First-principles data

With HISS, we obtain for BaRu2GeAs (I4mm) a density of states within about 0.2 eV of the Fermi energy of 0.297 states/eV per atom.

Calculations on rhombohedral GdYIr3Ga (R3m) with PBEsol+U yield a density of states within about 0.2 eV of the Fermi energy of 0.556 states/eV per atom, a spin polarisation near the Fermi level of 2.85 % and a highest spin moment of any atom of 6.919 μ_B.

Calculations on Sc2Ni2Sn (Cmmm) with HSE06 hybrid DFT yield a density of states within about 0.2 eV of the Fermi energy of 0.390 states/eV per atom.

With HSE06 hybrid DFT, we obtain for trigonal SrCaAu2Zn2 (P-3m1) a density of states within about 0.2 eV of the Fermi energy of 0.501 states/eV per atom.

Calculations on rock-salt niobium carbide (Fm-3m) (uniaxially strained by +2.25% along [111]) with HSE06 hybrid DFT yield a density of states within about 0.2 eV of the Fermi energy of 0.291 states/eV per atom, an average vF of 10.11 10⁵ m/s, an E(ε) − E(0) of 9.112 meV per atom and an axial stress under uniaxial loading (tensile positive) of 11.11 GPa.

Calculations on trigonal W2MoSnC4 (P3m1) with r2SCAN+rVV10 yield a density of states within about 0.2 eV of the Fermi energy of 0.337 states/eV per atom.

With WC, we obtain for orthorhombic MoPt2Cu (Pmmm) a density of states within about 0.2 eV of the Fermi energy of 0.754 states/eV per atom and an average vF of 4.350 10⁵ m/s.

With HSE06 hybrid DFT, we obtain for MnPtCu2 (I4/mmm) (+1.5% uniaxial strain along [110]) a density of states within about 0.2 eV of the Fermi energy of 0.268 states/eV per atom, a spin polarisation near the Fermi level of -24.86 %, a highest spin moment of any atom of 4.380 μ_B, an E(ε) − E(0) of 1.530 meV per atom and an axial stress under uniaxial loading (tensile positive) of 2.280 GPa.

Calculations on cubic Sc2NiAg (Fm-3m) with SCAN yield a density of states within about 0.2 eV of the Fermi energy of 0.710 states/eV per atom and an average vF of 5.271 10⁵ m/s.

Calculations on trigonal SrCaAu2Ga2 (P-3m1) with WC yield a density of states within about 0.2 eV of the Fermi energy of 0.559 states/eV per atom.

With r2SCAN meta-GGA, we obtain for tetragonal MnNi2Al3 (P4/mmm) a density of states within about 0.2 eV of the Fermi energy of 0.427 states/eV per atom, a spin polarisation near the Fermi level of 2.90 % and a highest spin moment of any atom of 3.144 μ_B.

With HSE06 hybrid DFT, we obtain for orthorhombic V5Ru (Cmmm) (-0.75% (100) biaxial strain) a density of states within about 0.2 eV of the Fermi energy of 0.656 states/eV per atom, an E(ε) − E(0) of 1.308 meV per atom and an average in-plane stress (tensile positive) of -2.427 GPa.

With DFT-LDA, we obtain for LaPdMnGe2 (I-4m2) (at 5 GPa) a density of states within about 0.2 eV of the Fermi energy of 0.901 states/eV per atom, a spin polarisation near the Fermi level of -6.50 % and a highest spin moment of any atom of 2.655 μ_B.

With r2SCAN+SOC, we obtain for cubic TaCo2Al (Fm-3m) (-2.25% (001) biaxial strain) a density of states within about 0.2 eV of the Fermi energy of 0.208 states/eV per atom, a highest spin moment of any atom of 1.145 μ_B and a magnitude of the largest atomic orbital magnetic moment of 0.044 μ_B. Measurements on unstrained TaCo2Al (Fm-3m) find an ordered moment of 0.75 μB (for Co).

Calculations on tetragonal PtCd (P4/nmm) with r2SCAN meta-GGA yield a density of states within about 0.2 eV of the Fermi energy of 0.446 states/eV per atom, a directionally averaged bare plasma frequency of 6.329 eV, a ħω_p,ab of 6.682 eV, an intraband plasma energy for polarisation parallel to the c axis of 5.555 eV, a ρ0λ averaged over transport directions of 9.994 10⁻¹⁶ Ω m² and an in-plane ρ0 × λ (⊥ c) of 8.533 10⁻¹⁶ Ω m².

Calculations on tetragonal Ti4TaCo3 (P4/mmm) (uniaxially strained by +1.6% along [110]) with r2SCAN+rVV10 yield a density of states within about 0.2 eV of the Fermi energy of 0.948 states/eV per atom, an E(ε) − E(0) of 1.576 meV per atom and an axial stress under uniaxial loading (tensile positive) of 2.517 GPa.

Calculations on tetragonal Ti2CuAs4 (P-4m2) with HSE06 hybrid DFT yield a density of states within about 0.2 eV of the Fermi energy of 0.224 states/eV per atom.

With r2SCAN meta-GGA, we obtain for tetragonal MnGaSi (I4/mmm) (-2% (001) biaxial strain) a density of states within about 0.2 eV of the Fermi energy of 0.545 states/eV per atom, an E(ε) − E(0) of 11.09 meV per atom and an average in-plane stress (tensile positive) of -6.688 GPa.

With rVV10, we obtain for monoclinic Sn5GeSi3C (Cm) ((001) in-plane biaxial strain of -4.5%, no out-of-plane cell relaxation) a density of states within about 0.2 eV of the Fermi energy of 0.063 states/eV per atom.

With DFT-LDA, we obtain for rhombohedral Sc2SnSb (R-3m) (keeping the Sc2SnAs lattice) a density of states within about 0.2 eV of the Fermi energy of 0.335 states/eV per atom and an average vF of 6.156 10⁵ m/s.

Calculations on TaGeSi (Fdd2) with vdW-DF-C09 yield a density of states within about 0.2 eV of the Fermi energy of 0.276 states/eV per atom.

Calculations on tetragonal LaRu2Cu2C (P4/mmm) with r2SCAN-L yield a density of states within about 0.2 eV of the Fermi energy of 0.820 states/eV per atom.

With HSE06 hybrid DFT, we obtain for tetragonal Ta5Fe (P4/mmm) (-2.4% (100) biaxial strain) a density of states within about 0.2 eV of the Fermi energy of 0.769 states/eV per atom, a spin polarisation near the Fermi level of 6.46 %, a highest spin moment of any atom of 2.453 μ_B, an E(ε) − E(0) of 18.03 meV per atom and an average in-plane stress (tensile positive) of -7.254 GPa.

Calculations on tetragonal Hf3TiCN3 (P4/mmm) (keeping the Hf3ZrCN3 lattice) with HSE06 hybrid DFT yield a density of states within about 0.2 eV of the Fermi energy of 0.274 states/eV per atom.

Calculations on ZrCo3Si2 (P6/mmm) with HISS yield a density of states within about 0.2 eV of the Fermi energy of 0.262 states/eV per atom.

Calculations on tetragonal CaRhSn (P4/nmm) with v2-sregTM yield a density of states within about 0.2 eV of the Fermi energy of 0.655 states/eV per atom.

With r2SCAN meta-GGA, we obtain for orthorhombic LuGeBi (Cmcm) a density of states within about 0.2 eV of the Fermi energy of 0.342 states/eV per atom.

With HSE06 hybrid DFT, we obtain for Nb5In (P-62m) (on the lattice of Zr5In) a density of states within about 0.2 eV of the Fermi energy of 0.933 states/eV per atom.

Calculations on trigonal HfMoC (P31m) with MS1 yield a density of states within about 0.2 eV of the Fermi energy of 0.555 states/eV per atom.

With optPBE-vdW, we obtain for hexagonal SrAuSi (P-6m2) a density of states within about 0.2 eV of the Fermi energy of 0.549 states/eV per atom, an average vF of 5.388 10⁵ m/s, a polycrystalline shear modulus in the Voigt-Reuss-Hill approximation of 28.23 GPa, an isotropic Young's modulus in the Voigt–Reuss–Hill (VRH) scheme of 73.28 GPa, an elastic stiffness coefficient c11 of 118.1 GPa and an elastic stiffness coefficient c12 of 54.04 GPa.

With HSE06 hybrid DFT, we obtain for Mn2AlB2 MAB phase (Cmmm) (-1% uniaxial strain along [100]) a density of states within about 0.2 eV of the Fermi energy of 0.110 states/eV per atom, a spin polarisation near the Fermi level of 99.50 %, a highest spin moment of any atom of 0.623 μ_B, an E(ε) − E(0) of 1.339 meV per atom and an axial stress under uniaxial loading (tensile positive) of -4.700 GPa. In experiments on unstrained Mn2AlB2 (Cmmm), the ordered moment is 0.71 μB (for Mn, 1.6 K, neutron powder diffraction).

Calculations on tetragonal YZrC2 (P4/mmm) with r2SCAN+D3(BJ) yield a density of states within about 0.2 eV of the Fermi energy of 0.433 states/eV per atom, an average vF of 6.245 10⁵ m/s, a directionally averaged bare plasma frequency of 5.803 eV, a ħω_p,ab of 5.849 eV, an intraband plasma energy for polarisation parallel to the c axis of 5.710 eV and a ρ0λ averaged over transport directions of 9.788 10⁻¹⁶ Ω m².